DFT results

compound, space group, case, method, remark, result, measured
ordered InP0.75As0.25, P3m1, "+2.4% uniaxial strain along [0001], other dimensions held", PET-MAD-S 1.6 (machine-learned potential), -, "energy relative to the unstrained cell 5.572 meV/atom; uniaxial stress, positive in tension 2.822 GPa", -
Rb2Li2PbO4, C2/m, -, r2SCAN, -, mean electron effective mass 0.47 electron masses, -
Sr4MgTe5, I4/mmm, -, AM05, doubtful: it includes the strain energy of another functional's geometry, formation energy -1.47 eV per atom, -
SrTlO6I, P312, -, r2SCAN, -, lowest optical phonon at the zone centre (negative if imaginary) 56.26 cm⁻¹; mean electronic relative permittivity 3.543; long-wavelength refractive index (mean over directions) 1.882, -
CaMgAgY, F-43m, +2.4% uniaxial strain along [110], PET-OMat-S (machine-learned potential), -, "energy relative to the unstrained cell 2.283 meV/atom; uniaxial stress, positive in tension 1.184 GPa", -
ordered HgSn0.5Ge0.5P2, I-4, -, LDA, -, formation energy 0.00 eV per atom, -
CaB2O4, Cccm, -, HISS+SOC, -, computed band gap 8.37 eV, -
chalcopyrite CuInSe2, I-42d, -, r2SCAN, -, volume 24.6 Å³ per atom, "volume = 24.30 Å³/atom (293 K, diffraction)"
Ti4Cr, I4/m, -1.5% biaxial strain in the (001) plane, CHGNet 0.3.0 (machine-learned potential), -, "energy relative to the unstrained cell 1.360 meV/atom; mean in-plane stress, positive in tension -0.715 GPa", -
ordered BeSn0.5Ge0.5P2, I-4, on the lattice of Be2SnSiP4, SCAN0, -, computed band gap 2.36 eV, -
HfSeTe, P3m1, -, r2SCAN+D3(BJ), -, lowest optical phonon at the zone centre (negative if imaginary) 16.80 cm⁻¹, -
LaPbSbO6, P312, at 10 GPa, r2SCAN, -, change in volume -6.904 %, -
CaAgP, P63/mmc, -, r2SCAN, -, lowest optical phonon at the zone centre (negative if imaginary) 50.75 cm⁻¹; mean lattice thermal conductivity at 300 K 2.516 W/(m K); lattice thermal conductivity across the c axis at 300 K 2.687 W/(m K); lattice thermal conductivity along the c axis at 300 K 2.173 W/(m K); mean lattice thermal conductivity at 300 K with a single isotope of each element 2.529 W/(m K), -
ordered Mg0.5Zn0.5BeSeS, P2, -, PET-OMat-S (machine-learned potential), -, volume 19.4 Å³ per atom, -
Sb2TlO4F, C2/m, -, PBEsol, -, hole mass (harmonic mean over directions) 1.201 m_e; shear modulus (Hill average) 22.17 GPa; Young's modulus (Hill average) 59.81 GPa; Poisson's ratio (Hill average) 0.349; longitudinal speed of sound in a polycrystal 3.501 km/s, -
Al2CS, I-42d, -, evGW0@r2SCAN, -, computed smallest direct gap 2.729 eV, -